First-principles data

When CdHg₂STe₂ [P3m1] is calculated with LDA (remark: without LO-TO splitting), the maximum zone-center phonon frequency (no LO-TO splitting) is 266 cm-1. We ran rigid-ion Morse (force field) on BaAl₂ZrO₆ [P2₁/m] (remark: without LO-TO splitting) and found that its maximum zone-center phonon frequency (no LO-TO splitting) is 898 cm-1. When HfTe2 [P-3m1] (on the lattice of PdTe2) is calculated with optB88-vdW (remark: without LO-TO splitting), the maximum zone-center phonon frequency (no LO-TO splitting) is 187 cm-1. We ran PET-OMat-S (machine-learned potential) on a 2D slab of TaWS₄ (isotropic in-plane strain of +3.6%) (remark: without LO-TO splitting) and found that its maximum zone-center phonon frequency (no LO-TO splitting) is 391 cm-1. We ran PBE+D3(BJ) on BiNbC₂ [R3m] (remark: without LO-TO splitting) and found that its maximum zone-center phonon frequency (no LO-TO splitting) is 704 cm-1. When h-BN [P63/mmc] (at 1 GPa) is calculated with GFN1-xTB (tight binding) (remark: without LO-TO splitting), the maximum zone-center phonon frequency (no LO-TO splitting) is 1260 cm-1. Experiment gives BN (hexagonal, P63/mmc) at ambient pressure a highest zone-centre phonon of 1370 cm⁻¹ (Lorentz oscillator parameters from literature infrared data). When caesium lithium tungstate [F4̄3m] is calculated with PBE+U (remark: without LO-TO splitting), the maximum zone-center phonon frequency (no LO-TO splitting) is 955 cm-1. When cubic zinc sulphide (biaxial ε∥ = +3%, (001) plane) is calculated with Stillinger-Weber (force field) (remark: without LO-TO splitting), the maximum zone-center phonon frequency (no LO-TO splitting) is 465 cm-1. As measured, unstrained ZnS (F-43m) has a highest zone-centre phonon of 277.5 cm⁻¹ (16 K, Raman scattering).